Computed values

Be4Te3Se in I-42m | r²SCAN+rVV10 | calculated band gap 2.36 eV
Li2Ru4Ga2Al3 in I4/mmm | r²SCAN+rVV10 | calculated band gap 0.00 eV
IrN₆F in Pnma | HSE06 | calculated band gap 1.33 eV
platinum tin selenide (PtSnSe) in Pca2₁ | HSE06 | calculated band gap 0.69 eV
copper beryllium aluminum oxide (CuBe₃AlO₅) in R3m | TASK | calculated band gap 3.12 eV
GeSi₁₁As in Cm, no spin | HSE06 | calculated band gap 0.72 eV
ScTiNi₂Pt₄ intermetallic in I4/mmm | r2SCAN | calculated band gap 0.00 eV
ZnMg₁₁P₄N₄ in P1 | r2SCAN | calculated band gap 1.86 eV
BiVS3 in Pnma | HSE06 | calculated band gap 1.49 eV
Y7AlGeSi7O28 in P1 | PBE0 | calculated band gap 6.43 eV
SmHfTaO6 in P212121 | HSE06 (remark: 4f levels left out) | calculated band gap 5.85 eV
SnBe₂SiP₄ in Pmn2₁ | r²SCAN+rVV10 | calculated band gap 0.83 eV
Li2CdSiSe4 in P-421m | r2SCAN | calculated band gap 2.49 eV
Sc2AuZn in Fm-3m | r2SCAN | calculated band gap 0.00 eV
olivine Mg₂SiO₄ | HSEsol | calculated band gap 6.71 eV [expt.: band gap 8.7 eV (forsterite, 300 K, normal-incidence specular reflectance)]
RuPtBi₁₂Y₂O₂₄ in R3̄ | HSE06 | calculated band gap 1.90 eV
cubic perovskite SrGeO₃ | HSE06 | calculated band gap 2.01 eV [expt.: band gap 2.7 eV (cubic perovskite)]
magnesium vanadium oxide (Mg₂V₂O₇) in C2/m | HSE06 | calculated band gap 3.99 eV
manganese aluminum boride (MnAl₂B) in Pmmn | r2SCAN | calculated band gap 0.00 eV
Zr₃₁CrO₁₅N₃₃ in P1 | r2SCAN | calculated band gap 0.82 eV
iron oxide (Fe₂O₃) in Cmc2₁ | r²SCAN+U | calculated band gap 3.06 eV [expt.: Fe2O3 (hematite (corundum type), R-3c): band gap 2.0 eV (literature experiment)]
barium tin arsenide (BaSnAs₂) in C2/c | DD-r²SCANH with spin-orbit coupling | calculated band gap 1.35 eV
Cd₇BeSi₈As₁₂P₄ in P1 | B3LYP | calculated band gap 1.81 eV
Sr6CaZr(BO3)6 in R-3 | HSE06 | calculated band gap 6.14 eV